Computed values

With HSE06@PBE, we obtain for a free-standing 2D crystal of Sn3S5Se (#146) (2 layers) (remark: doubtful) an ionization potential (IP) of 7.17 eV.

Calculations on a Ga-for-Cd substitution (Ga_Cd) (site 1 of 2) in ordered Cd0.4Zn0.6S (#8) (1 in 6) with AM05 (remark: doubtful: the moment doesn't fit the electron count, so bands are partly filled on this k-mesh) yield a total spin moment ms of the cell of 0.778 μB and a largest on-site spin moment of 0.226 μB.

Calculations on the (100) face of rutile VO2 (#136) (11.4 Å film) with LDA (remark: doubtful: it includes the strain energy of another functional's geometry) yield a γ_surf of 1.05 J/m².

With PBEsol, we obtain for the (0001) face of beta-Si3N4 (#176) (5.8 Å film) an ionization potential (IP) of 6.22 eV.

Calculations on the (11-20) face of NiAs-type CrSb (6.0 Å film) with PBE yield a mean nearest-neighbour distance of 2.696 Å, a slab thickness between the outermost nuclei of 4.004 Å and a min. internuclear distance of 2.690 Å.

Calculations on the (11-20) face of MnFeTe2 (#164) (4.1 Å film) with PBE yield a net magnetic moment μ of 1.98 μB per atom.

Calculations on Hf2AuAl3 (#166) with PBE yield an average DOS within approximately ±0.4 eV of the Fermi level of 0.618 states/eV per atom.

Calculations on cubic vacancy-ordered double perovskite Rb2SnI6 with MACE-MPA-0 (machine-learned potential) yield a V/N of 46.3 Å³/atom. Measurements on it find a volume of 43.36 Å³/atom (diffraction).

With PBE, we obtain for the (010) surface of WMoC (Pna21) (9.1 Å film) a mean nearest-neighbour distance of 2.080 Å, a slab thickness between the outermost nuclei of 7.711 Å and a min. internuclear distance of 2.029 Å.

Calculations on a neutral Sb vacancy (V_Sb) (next to 1 Al, 1 Ga and 2 In) in In4GaAlSb6 (#6) (24-atom cell) with LAK yield a calculated energy gap between occupied and unoccupied states of 0.000 eV.

Calculations on the (100) face of Mg6SiSnGe (#44) (4.6 Å film) with PBEsol yield an electron affinity χ of 3.40 eV.

With PBE+D4, we obtain for a free-standing 2D crystal of ordered In0.5Ga0.5S (#160) (1 layer) (remark: doubtful) an ionization potential (IP) of 6.53 eV.

With vdW-DF, we obtain for the (11-20) surface of Na3LiS4 (P-6m2) (4.3 Å film) (remark: doubtful: it includes the strain energy of another functional's geometry) a γ_surf of 0.49 J/m².

Calculations on the (100) face of FeCoNi (#44) (4.9 Å film) with EAM (force field) yield a γ_surf of 2.02 J/m².

Calculations on a neutral Sn-on-Si antisite in Sn2GeSi (R3m) (28-atom cell, from the pure elements) with PBE+D3(BJ) (remark: doubtful: it includes the strain energy of another functional's geometry) yield a formation energy of -0.14 eV.

With PBE+D3(BJ), we obtain for a free-standing 2D crystal of 2H-TaS2 (#194) (2 layers) a mean nearest-neighbour distance of 2.470 Å, a z_max − z_min of the atomic positions of 9.173 Å and a mean layer spacing of 6.031 Å.

With PET-OMat-S (machine-learned potential), we obtain for Ca6As3Br2Cl (P31m) a formation enthalpy of -1.61 eV per atom.

Calculations on the (110) face of AuCuAl4 (#67) (6.6 Å film) with LDA (remark: doubtful: it includes the strain energy of another functional's geometry) yield a γ_surf of 1.11 J/m².

Calculations on K4IrO4 (#87) with PBEsol (remark: doubtful: the gap is so narrow that the bands may be inverted) yield an electron effective mass of 4.18 m0.

With HSE06@PBE, we obtain for a neutral In antisite on the Al site (In_Al) in In2AlP2Sb (#44) (30-atom cell) a calculated widest band gap in the vicinity of the Fermi level of 1.003 eV and a calculated energy gap between occupied and unoccupied states of 1.003 eV.

With PET-OMat-S (machine-learned potential), we obtain for the (010) face of Co4HfZrSi4 (#12) (3.7 Å film) a γ_surf of 2.25 J/m².

Calculations on a P substitutional (P_C) in cubic diamond (C) (1 in 54) with PBE (remark: doubtful) yield a total spin moment ms of the cell of 0.099 μB and a largest on-site spin moment of 0.005 μB.

With PBE, we obtain for the (010) face of NiCuAl (#44) (5.0 Å film) an average DOS within approximately ±0.2 eV of the Fermi level of 0.495 states/eV per atom.

With r2SCAN, we obtain for a neutral Co vacancy (V_Co) in O3-NaCoO2 (#166) (28-atom cell) a calculated widest band gap in the vicinity of the Fermi level of 0.879 eV and a calculated energy gap between occupied and unoccupied states of 0.301 eV.

With PBE+D3(BJ), we obtain for a N-for-S substitution (N_S) (site 1 of 4) in ordered W0.75Mo0.25S2 (#25) (1 in 16) a lattice constant a of 3.143 Å, a lattice parameter b of 12.05 Å, a lattice constant c of 5.445 Å, a mean distance between the dopant and its 3 nearest neighbours of 2.003 Å and a change in average atomic volume of -1.304 %.

Calculations on the (111) face of CaF2-type CoSi2 (15.5 Å film) with LDA (remark: doubtful: it includes the strain energy of another functional's geometry) yield a γ_surf of 1.77 J/m².

With MS2, we obtain for the (010) face of ordered Ge0.5Si0.5O2 (#18) (9.4 Å film) an ionization potential (IP) of 7.64 eV.

Calculations on a (100) film of MnAlGe (about 8 Å thick, with Fe for the outermost Mn) with optB86b-vdW yield a calculated band gap Eg of 0.00 eV.

Calculations on Zr3CN2 (#71) with LDA yield an average DOS within approximately ±0.2 eV of the Fermi level of 0.283 states/eV per atom.

With PBE, we obtain for PtPd2NiSi3Ge (#6) (remark: doubtful: it includes the strain energy of another functional's geometry) an energy of mixing ΔE_mix (reference states: PtPd2NiGe4 and PtPd2NiSi4, both in space group Pm) of -0.058 meV/atom.

Calculations on ordered W0.5Mo0.5N (#156) with LDA yield a formation enthalpy of -0.44 eV per atom.

With PBE, we obtain for the neutral H interstitial (H_i) in corundum-type Ga2O3 (40-atom cell) a maximum atomic displacement in the host lattice of 0.236 Å.